Calculated properties

1. L12 Rh3Ta: OFR2 average volume per atom 14.3 Å3/atom [measured: volume 14.38 Å³/atom (diffraction)]
2. SrO2 (strontium dioxide) (I4/mmm): vdW-DF2 formation energy per atom -2.23 eV per atom [measured: formation enthalpy -153.6 kcal/mol (298 K)]
3. TiOCl (Pmmn): r2SCAN0 calculated direct gap E_g^dir 3.64 eV [measured: band gap 2.0 eV (orthorhombic FeOCl type, optical spectroscopy)]
4. Fe2As (diiron arsenide) (P4/nmm): r2SCAN+D3 elastic constant C33 210 GPa, elastic constant C44 18.5 GPa, elastic constant C66 55.2 GPa
5. La2O2Te (lanthanum oxytelluride) (I4/mmm), on the r2SCAN structure: LC-ωPBE calculated direct gap E_g^dir 7.63 eV
6. Bi2Sr2O5 (Pnma): HSE06+D3 formation energy per atom -2.04 eV per atom
7. TiN (titanium(III) nitride): MACE-MPA-0 (a learned potential that was trained on PBE), at its own relaxed structure and not DFT's average volume per atom 9.5 Å3/atom [measured: volume 9.49 Å³/atom (diffraction)]
8. α-tellurium(IV) oxide: vdW-DF2 average volume per atom 16.6 Å3/atom [measured: volume 14.66 Å³/atom (diffraction)]